DFT results

Within DD-r2SCANH with spin-orbit coupling, SrPa2O6 [P-31m, trigonal] is found to have an excess of the least direct gap over the band gap by DD-r2SCANH of 0.23 eV.

Within DFT-PBE, Ba2HgO [Cmme] is found to have a formation energy of -1.48 eV/atom.

Within DFT-r2SCAN, GdNiIr4 [P6_3/mmc, hexagonal] is found to have a density of 16.42 g/cm³, an energy above competing phases of 51 meV/atom, a cohesive energy of 6.56 eV/atom and a states at Fermi level of 0.89 per eV per atom.

As measured, CoNi3 (alloy, Fm-3m) has a saturation moment per atom of 0.9625 μB (magnetic induction). As measured, CoNi3 (Fm-3m) has an ordered moment of 1.9 μB (for Co, neutron diffraction). L12 CoNi3 [Pm-3m] was studied in DFT-PBE, where its largest atomic moment equals 1.77 μB, its magnetisation equals 1.00 T, its size of the spin polarisation at Fermi level equals 81 % and its lead of parallel spins over the best other order equals 52 meV per magnetic atom.

TaRu3C [Pm-3m, cubic] was studied in DFT-r2SCAN, where its magnetic moment equals 0.00 μB/atom.

Measurements on BeAl2O4 (Pnma) find a band gap of 9.0 eV (single crystal, 300 K, estimate from VUV reflection and luminescence excitation spectra). Within DFT-r2SCAN, beryllium aluminium oxide (BeAl2O4) [P-3m1, trigonal] is found to have a theoretical band gap of 7.39 eV.

Within DFT-HSE06, (C2H3N)(CNI) [R3m] is found to have a theoretical least direct gap of 6.20 eV.

mercury thioindate thiospinel was studied in r2SCAN+rVV10, where its magnetic moment equals 0.00 μB/atom.

Pd2Tl [Pnma, orthorhombic] was studied in DFT-r2SCAN, where its theoretical band gap equals 0.00 eV.

GdIrSi [Pnma, orthorhombic] was studied in DFT-PBE, where its formation energy equals -1.00 eV/atom.

In the lab, NdTaO4 (C2/c) shows a volume of 13.06 Å³/atom (diffraction). neodymium orthotantalate (NdTaO4) [P2_1/c, monoclinic] was studied in r2SCAN+rVV10, where its volume equals 13.1 Å³/atom.

As measured, CoCrO4 (phase not stated) has a density of 4 g/cm³ (298 K). Within r2SCAN+U, cobaltous chromate (CoCrO4) [I-4, tetragonal] is found to have a density of 2.41 g/cm³.

Within DFT-HSE06, NaLaHgF6 [P3, trigonal] is found to have a theoretical band gap of 5.45 eV.

CrOF2 [Cc, monoclinic] was studied in r2SCAN+rVV10, where its density equals 4.17 g/cm³, its energy above competing phases equals 71 meV/atom and its cohesive energy equals 4.68 eV/atom.

Within DFT-r2SCAN, RbIn2Sn2As5 [P-4m2, tetragonal] is found to have a magnetic moment of 0.00 μB/atom.

As measured, Cr8O21 (P-1) has a formation enthalpy of -4677.7 kJ/mol (298 K). Cr8O21 [P1, triclinic] was studied in r2SCAN+U, where its formation energy equals -1.66 eV/atom.